Simulation summary

Calculations on fluorite CdF2 ((001) biaxial strain, ε = -2.4%) with GW (G0W0@PBE) yield a calculated smallest valence-to-conduction band gap at the same k-point of 6.332 eV. Measurements on unstrained CdF2 (Fm-3m) find a smallest direct gap of 8.4 eV. Calculations on MgSnF4 (space group Pmn21, no. 31) with GLLB-SC yield a calculated smallest valence-to-conduction band gap at the same k-point of 5.829 eV. With optB88-vdW, we obtain for CaH2GeO4 (space group I-42d, no. 122) (under 6 GPa pressure) a calculated smallest valence-to-conduction band gap at the same k-point of 4.492 eV. Calculations on HfSiC2 (space group P63mc, no. 186) ((10-10) biaxial strain, ε = +1.5%) with GGA-PBEsol yield a calculated smallest valence-to-conduction band gap at the same k-point of 0.973 eV. With HSE06@PBE, we obtain for InGaPAs (space group R3m) (+1.5% uniaxial strain along [11-20]) a calculated smallest valence-to-conduction band gap at the same k-point of 0.595 eV. With HSEsol, we obtain for rutile TiO2 (space group P42/mnm, no. 136) (ε_biax = -3% in the (001) plane, all other strains zero) a calculated smallest valence-to-conduction band gap at the same k-point of 3.396 eV. Experimentally, unstrained TiO2 (rutile, P42/mnm) has a smallest direct gap of 3.2 eV. With revPBE, we obtain for CuInPI (space group I212121, no. 24) a calculated smallest valence-to-conduction band gap at the same k-point of 0.359 eV. With DFT-LDA, we obtain for BaCaOS (space group Cmcm, no. 63) a calculated smallest valence-to-conduction band gap at the same k-point of 2.036 eV. With GGA-PBEsol, we obtain for a 2D sheet of PtSe2 (biaxially strained in plane by +2%) a calculated smallest valence-to-conduction band gap at the same k-point of 1.306 eV. With HSE06@PBE, we obtain for CaCdO2 (space group P4/mmm, no. 123) ((001) biaxial strain, ε = +2.4%) a calculated smallest valence-to-conduction band gap at the same k-point of 2.479 eV. As measured, unstrained Cd0.5Ca0.5O (alloy, Fm-3m) has an optical gap of 2.83 eV. With GLLB-SC, we obtain for Al3Ta3N8 (space group P-6) (at 15 GPa) a calculated smallest valence-to-conduction band gap at the same k-point of 2.861 eV. With HSE06@PBE, we obtain for ordered Sn0.5Si0.5C (space group P3m1, no. 156) a calculated smallest valence-to-conduction band gap at the same k-point of 2.959 eV. Calculations on CaTiO3 (space group P4mm, no. 99) with SCAN yield a calculated smallest valence-to-conduction band gap at the same k-point of 3.195 eV. Experiment gives CaTiO3 (orthorhombic perovskite, Pnma) a smallest direct gap of 3.5 eV (Gamma-Gamma, approximate). With PBE0, we obtain for LiBiZrTiO6 (space group Cm, no. 8) a calculated smallest valence-to-conduction band gap at the same k-point of 5.144 eV. Calculations on alpha-CsPbI3 (space group Pm-3m, no. 221) (under 4 GPa pressure) with GW (G0W0@PBE) yield a calculated smallest valence-to-conduction band gap at the same k-point of 1.545 eV. Calculations on CdSO4 (space group Cmcm, no. 63) with LDA+U yield a calculated smallest valence-to-conduction band gap at the same k-point of 3.183 eV. With DFT-LDA, we obtain for InBN2 (space group Pmmn, no. 59) a calculated smallest valence-to-conduction band gap at the same k-point of 0.569 eV. Calculations on MgZnS2 (space group P-4m2) with GGA-PBE yield a calculated smallest valence-to-conduction band gap at the same k-point of 2.548 eV. Calculations on cubic perovskite YAlO3 with rSCAN yield a calculated smallest valence-to-conduction band gap at the same k-point of 4.003 eV. Calculations on LiLaMo2O8 (space group I-4) with HSE06@PBE yield a calculated smallest valence-to-conduction band gap at the same k-point of 5.307 eV. With GGA-PBEsol, we obtain for tetragonal BaTiO3 (space group P4mm, no. 99) a calculated smallest valence-to-conduction band gap at the same k-point of 2.223 eV. Measurements on it find a smallest direct gap of 3.13 eV (tetragonal, single crystal, 298 K, from k^2 extrapolation, optical absorption edge). With PBE0@PBE, we obtain for ordered Ga0.2Al0.8P (space group Imm2, no. 44) (+0.5% axial strain in the [010] direction) a calculated smallest valence-to-conduction band gap at the same k-point of 2.946 eV. With HSE06@PBE, we obtain for ordered Ba0.75Ca0.25H2 (space group Pm-3m, no. 221) a calculated smallest valence-to-conduction band gap at the same k-point of 1.357 eV. Calculations on a 2D sheet of SnSb2S2Te2 (biaxially strained in plane by +4%) with HSE06@PBE yield a calculated smallest valence-to-conduction band gap at the same k-point of 0.664 eV. With HSE, we obtain for 2H-SnS2 (-1% axial strain in the [1-100] direction) a calculated smallest valence-to-conduction band gap at the same k-point of 2.506 eV. In experiments on unstrained SnS2 (CdI2 type (C6), P-3m1), the smallest direct gap is 2.88 eV (direct transition, optical absorption). With HSE, we obtain for Zr3SiO8 (space group Amm2) a calculated smallest valence-to-conduction band gap at the same k-point of 5.156 eV. Calculations on CdPTe3 (space group C2/m, no. 12) with DFT-LDA yield a calculated smallest valence-to-conduction band gap at the same k-point of 0.415 eV. With HSE, we obtain for ScPb2TaO6 (space group Pmm2, no. 25) a calculated smallest valence-to-conduction band gap at the same k-point of 3.797 eV. Calculations on ScGe2SbTe5 (space group P3m1, no. 156) with rev-vdW-DF2 yield a calculated smallest valence-to-conduction band gap at the same k-point of 0.421 eV. Calculations on AgThCuS3 (space group Cmcm, no. 63) (in the unit cell of KThCuS3) with r²SCAN yield a calculated smallest valence-to-conduction band gap at the same k-point of 2.121 eV. With DFT-LDA, we obtain for ordered In0.4Ga0.4Al0.2N (space group R-3m, no. 166) a calculated smallest valence-to-conduction band gap at the same k-point of 1.166 eV. With r²SCAN, we obtain for NaLaScNbO6 (space group C2/m, no. 12) (+3% axial strain in the [100] direction) a calculated smallest valence-to-conduction band gap at the same k-point of 3.595 eV.